{"formula": "Rb2AlF6", "sg": "P-3m1", "xc": "PBEsol", "volume per atom [A^3/atom]": 15.5}
{"formula": "C2Ge3Mo4SiSr2", "sg": "I4mm", "xc": "BEEF-vdW", "volume per atom [A^3/atom]": 17.3}
{"formula": "As2BiY3", "sg": "P-3m1", "case": "(0001) in-plane biaxial strain of +1.6%", "xc": "PBEsol", "volume per atom [A^3/atom]": 26.2}
{"formula": "CuGa2Pt4Y", "sg": "P4/mmm", "xc": "PET-OMAD-S (machine-learned potential)", "volume per atom [A^3/atom]": 15.4}
{"formula": "BLuPt3", "sg": "P4mm", "xc": "PBEsol", "volume per atom [A^3/atom]": 15.2}
{"formula": "ε-dititanium nitride", "sg": "P42/mnm", "case": "(110) in-plane biaxial strain of -3%", "xc": "LDA", "volume per atom [A^3/atom]": 11.3, "expt.": "unstrained Ti2N (P42/mnm): volume 12.37 Å³/atom (diffraction)"}
{"formula": "ordered Sr0.5Ca0.5Hg2", "sg": "Cm", "xc": "HSE06", "volume per atom [A^3/atom]": 27.4}
{"formula": "BeZnI3Br", "sg": "P1", "xc": "HSE06+D3", "volume per atom [A^3/atom]": 37.4}